First-principles data

Formula; Space group; Case; experiment; Method; Remark; Result
LiNaBi2Se4; P2/m; -; -; HSE06; -; calculated E_g 1.7 eV
Li3In2; R-3m; -; volume 19.18 Å³/atom (diffraction); PBEsol; -; volume per atom 18 Å3/atom
Bi4 Sc5 Se1; I4/mmm; -; -; SevenNet-0 (machine-learned potential); -; lowest q = 0 optical phonon frequency ν_opt (minus sign if imaginary) 20.28 cm^-1
Co4 Nb3 Ru5; Pmmm; -; -; HSE06; -; volume per atom 13 Å3/atom
Ge2 Hf1 O8 Si1; Pmmn; -; -; MACE-MPA-0 (machine-learned potential); -; volume per atom 10 Å3/atom
Cs2Sr2STe2; C2/m; -; -; r2SCAN; -; directional harmonic mean hole mass ⟨1/m_h*⟩⁻¹ 2.371 m_0
Cr1 Sb2 Zr6; P-62m; -; -; r2SCAN; -; K_0 115 GPa
CaTiN2; I-42d; -; -; MS1; -; heat of formation -1.4 eV atom⁻¹
Hg2Be2SeTe3; P3m1; -; -; PBE0; -; calculated direct band gap 1.173 eV
O2 Se1 Yb2; P-3m1; at 3 GPa; -; HSE06; -; "second-order elastic constant C13 88.50 GPa; second-order elastic constant C33 247.3 GPa; second-order elastic constant C44 93.63 GPa; Poisson's ratio (Hill) 0.265; polycrystalline longitudinal sound velocity 5.079 km/s; polycrystalline transverse sound velocity 2.873 km/s"
ordered Ga₀.₆₂₅Al₀.₃₇₅As; R3m; R3m ordering, 25% unlike pairs; -; SevenNet-l3i5 (machine-learned potential); -; heat of formation -0.4 eV atom⁻¹
Co6 Mg1 Ta1; P4/mmm; -; -; PBEsol; -; lowest q = 0 optical phonon frequency ν_opt (minus sign if imaginary) 127.4 cm^-1
Cu1 Ge1 La3 S7; P6₃; -; -; PBEsol; -; directional harmonic mean hole mass ⟨1/m_h*⟩⁻¹ 1.014 m_0
In1 Sb1; Pmna; -1.5% [001] uniaxial strain; -; r2SCAN; doubtful; E_strain 1.345 meV/atom
Ni9 Sb2 Zn1; I4/mmm; I4/mmm ordering, 67% unlike pairs; -; PET-OMat-S (machine-learned potential); -; volume per atom 12 Å3/atom
Al1 Ge3 Ni4 Y2; P-4m2; +1.5% [100] uniaxial strain; -; PBEsol; -; volume per atom 16 Å3/atom
Al1 N1 V3; Cmcm; constrained to the V₃GaN lattice; -; HSE06; -; calculated E_g 0.0 eV
Ga1 O6 Y3; Cmc2₁; -; -; PBEsol; -; electron effective mass m* 0.46 m_0
Y2ScGaN4; C2; -; -; PBEsol; -; volume per atom 13 Å3/atom
Ag1 Li1 Ni4 Zr4; P4/mbm; -; -; PBEsol; -; "electronic DOS in a window of about ±0.4 eV centered on the Fermi energy 0.808 states/eV per atom; energy relative to the P4/m ordering 3.488 meV/atom"
C3 Mo1 N1 Ti3; R3m; -0.75% (10-10) biaxial strain; -; PET-MAD-S 1.6 (machine-learned potential); -; volume per atom 10 Å3/atom
C₂H₅N₁₁O₂; P-1; at 1.5 GPa; C2H5N11O2 (P-1): a = 7.108, b = 7.304, c = 8.78 Å (single crystal, 153 K, single-crystal X-ray diffraction, on the paper's own axes); HSE06+D3; -; "a-axis length 6.965 angstrom; b-axis length 7.101 angstrom; lattice constant c 8.567 angstrom; theoretical density 1.847 g/cm³; ⟨d_NN⟩ 1.189 angstrom; minimum distance from N to its nearest neighbors 1.029 angstrom"
C1 Cr1 N2 V2; Fmmm; -1% (001) biaxial strain; -; PBEsol; -; magnetic moment per atom 0.0 μB per atom
RhPtNiGa; F-43m; +2.25% biaxial strain in the (110) plane, other dimensions held; -; r2SCAN; -; magnetic moment per atom 0.3 μB per atom